First-principles data

## ZnGeCl6 (C2), sheet, 1 layer
HSE06@PBE results
CBM depth below vacuum: 4.7 eV

## intermetallic CoCu₂Ti(110) (P4mm), 8.6 Å thick film
r²SCAN results
remark: doubtful: it includes the strain energy of another functional's geometry
surface energy: 1.6 J m-2

## intermetallic MnAuZn₂ (P4/mmm)
PET-OMat-S (machine-learned potential) results
lowest optical-branch frequency at the BZ center (negative for an imaginary mode): 67.46 cm^-1

## rock-salt zinc(II) oxide (Fm3̄m)
PBE results
remark: doubtful
lattice parameter a: 4.329 Å
observed: a = 4.28 Å (powder, energy-dispersive synchrotron X-ray diffraction)

## ruthenium aluminide (RuAl) (R3̄m), neutral vacant Ru site, Ru-rich chemical potentials, 32 atoms per supercell, biaxial ε_∥ = +1% in (111)
PBEsol results
defect formation enthalpy ΔH_f: 1.7 eV

## GaInNSb (R3m)
PET-OMat-S (machine-learned potential) results
modulus of rigidity (Hill average): 21.11 GPa
modulus of elasticity (Hill average): 56.63 GPa
single-crystal elastic constant C11: 89.23 GPa
single-crystal elastic constant C12: 50.01 GPa
single-crystal elastic constant C13: 36.43 GPa
single-crystal elastic constant C33: 110.8 GPa

## intermetallic Mn₃Ir(101̄0) (P6₃/mmc), 8.8 Å thick film
PBE results
remark: doubtful
electron work function: 4.8 eV

## CSi₉Sn₂ (P3)
PBE results
E_form: 0.1 eV/atom

## In2CS (P3m1), neutral In vacancy (4-fold site), 36-atom cell, from the pure elements
PBEsol results
defect formation enthalpy ΔH_f: 2.3 eV

## Bi₂S₃Sb₂Te₃ (Cm)
LDA results
remark: doubtful: it includes the strain energy of another functional's geometry
E_form: -0.2 eV/atom

## sodium rhenium oxide Na₅ReO₆ (C2/m), Mg on the Na site (site 1 of 3), with 6.67% magnesium
LDA results
remark: doubtful: a missing or small moment may come from starting with too little spin, or none
net spin magnetization integrated over the cell: 0.000 μB
highest spin moment of any atom: 0.000 μB

## CdZnSeTe (R3m), (11-20) surface, 10.9 Å film
PBE results
surface energy: 0.3 J m-2

## rhenium silver chloride ReAg₂Cl₆ (R3̄), nanosheet, 1L
rev-vdW-DF2 results
mean NN distance: 2.441 Å
geometric thickness (center to center of the outermost atoms): 2.768 Å
lattice parameter a: 6.623 Å

## Al₆As₃P₂Sb (Cm)
PBE results
hole effective mass m_h* harmonically averaged over directions: 0.292 m_0

## manganese bismuth telluride MnBi₂Te₄ (R3̄m)
revTPSS results
highest spin moment of any atom: 4.193 μB
observed: ordered moment 4.04 μB (for Mn, 10 K, neutron powder diffraction)

## cubic indium(III) nitride, Ge on the In site, 1 out of 16
PBEsol results
lattice parameter a: 4.962 Å
average distance from the dopant site to its 4 nearest neighbors: 1.912 Å
volumetric strain based on volume per atom: -1.645 %

## ordered HgSe₀.₂₅Te₀.₇₅ (R3m), neutral vacant Te site (site 3 of 3), 32-site supercell, all Δμ = 0 relative to the elemental phases
SevenNet-0 (machine-learned potential) results
defect formation enthalpy ΔH_f: 0.8 eV

## titanium(IV) sulfide (TiS₂) (P3̄m1), nanosheet, layer count 3
PBE+D3(BJ) results
electron work function: 5.8 eV

## 2H-tantalum(IV) sulfide, nanosheet, layer count 3
LDA results
electron work function: 6.1 eV
observed: TaS2 (P63/mmc): work function 5.6 eV

## CoGeNiSi (P2₁)
PBEsol results
lattice parameter a: 4.505 Å
cell parameter along the b axis: 4.526 Å
lattice constant c: 4.518 Å
theoretical density: 7.873 g/cm³
mean NN distance: 2.335 Å
conventional unit-cell parameter β: 90.80 deg

## Ga3NPAs (Cm), (010) surface, 3.7 Å film
vdW-DF-cx results
CBM depth below vacuum: 3.5 eV

## sodium magnesium cadmium chloride Na₄MgCdCl₈ (P2/m)
PBEsol results
volume per atom: 23 Å^3/atom

## BrClN₂Ti₂ (R3m)
PBE+D3(BJ) results
E_form: -1.6 eV/atom

## 3R-molybdenum diselenide
PET-OMat-S+D3(BJ) (machine-learned potential) results
volume per atom: 20 Å^3/atom

## CrSi (P213), (001) surface, 11.4 Å film
PBE results
remark: doubtful
electron work function: 4.3 eV
observed: CrSi (P213): work function 3.47 eV (298 K)

## titanium ruthenium oxide TiRuO₄ (P4̄2₁m)
PBEsol results
volume per atom: 10 Å^3/atom

## intermetallic KBi₂ (I4₁/amd), +3.6% biaxial strain in the (001) plane
PBEsol+D3(BJ) results
remark: doubtful
electronic DOS in a window of about ±0.4 eV centered on the Fermi energy: 0.496 states/eV per atom

## intermetallic MgGa₃ (P6₃/mmc), neutral vacant Mg site, 24-atom simulation cell
r²SCAN results
average outward movement of the atoms coordinating the defect site: -0.112 Å
maximum host-atom displacement: 0.140 Å

## ordered Al₀.₅In₁.₅S₃ (R3), Pb on the Al site, 1 out of 4
PBE+D3 results
remark: doubtful: the moment doesn't fit the electron count, so bands are partly filled on this k-mesh
net spin magnetization integrated over the cell: 0.794 μB
highest spin moment of any atom: 0.109 μB

## CN₂NbZr₂(010) (Imm2), 6.8 Å thick film
PBEsol results
electronic DOS in a window of about ±0.2 eV centered on the Fermi energy: 0.305 states/eV per atom

## Al₂AsGaP₂(112̄0) (P3m1), 5.9 Å thick film
LDA results
valence band maximum below the vacuum level: 5.5 eV

## Mg4GeSnO8 (P3m1)
HSE06 results
computed maximum gap around the Fermi energy: 4.240 eV
computed HOMO-LUMO energy gap ΔE_HL: 4.240 eV